First-principles data

ScAlO3 (scandium aluminate) in P21/m, (010) slab, 8.1 Å slab | HSE | electron affinity 1.45 eV
1T-niobium disulfide | r2SCAN+D3(BJ) | lattice constant a 3.370 Å | lattice constant c 5.877 Å; vs experiment: NbS2 (P-3m1): a = 3.42, c = 5.938 Å (film, 293 K, synchrotron powder XRD)
ordered Hf0.5Zr0.25Ti0.25Se2 in P1, antimony substituting for selenium (site 4 of 8), substituted fraction x = 1/16 | HSE06+D3(BJ) | substitution energy 2.79 eV
ordered Rb0.5K0.5HI2 in I422 | HSE | shear modulus (Hill average) 4.31 GPa | Young's modulus (Hill average) 11.07 GPa | energy of mixing from KHI2 and RbHI2 in the I4/mcm structure 1.875 meV/atom | Poisson's ratio (Hill average) 0.285 | longitudinal speed of sound in a polycrystal 2.032 km/s | transverse speed of sound in a polycrystal 1.113 km/s
CaHgBr2(11-20) surface in R-3m, 6.2 Å slab | HSE | theoretical band gap 4.06 eV
GaAl5P3Sb3 in Pmm2 | r²SCAN | lattice constant a 4.111 Å | lattice constant b 12.42 Å | lattice constant c 5.766 Å
KLi2Sb, film, in (010) orientation,, thickness t ≈ 14 Å (ordered-cell indices), In substitution at the outermost Li sites | GGA-PBEsol | mean distance to the nearest neighbour 2.987 Å | height between the outermost atoms 14.35 Å | distance from a replaced site to the nearest atom of the rest of the film 3.102 Å
Al4PAsSb2 in P3m1, neutral Sb vacancy (site 2 of 2), 32-atom cell | GGA-PBEsol (remark: doubtful) | net spin moment of the cell 0.336 μB | largest spin moment on one atom 0.021 μB
LaRu2SiAs(100) surface in I4mm, 6.3 Å slab | HSE | work function 4.07 eV
ordered MgSe0.5Te0.5 in I-42d | PET-OMat-S (machine-learned potential) | elastic constant C44 19.44 GPa | Poisson's ratio (Hill average) 0.348 | longitudinal speed of sound in a polycrystal 4.107 km/s | transverse speed of sound in a polycrystal 1.981 km/s | elastic Debye temperature 212.1 K
Pd2Cu3Ag2 in Cm | DFT-LDA | density of states within about 0.4 eV of the Fermi level 0.308 states/eV per atom
WSi3C4(010) surface in Cm, 7.7 Å slab | GGA-PBEsol | work function 4.71 eV
SrMg5Pd2(010) surface in Immm, 4.1 Å slab | r²SCAN | work function 3.09 eV
Zr3Ta2WC6 in P1, neutral zirconium monovacancy (site 2 of 3), 36 atoms/cell | GGA-PBEsol | mean outward shift of the defect site's first shell of neighbours 0.027 Å | largest shift of a host atom 0.179 Å
MgCo2BiO6 in R3, neutral Co vacancy (site 1 of 2), 40-atom cell | HSE | density of states within about 0.4 eV of the Fermi level 0.086 states/eV per atom
Ni3AuSn2Sb in P1 | HISS | volume 16.9 Å³ per atom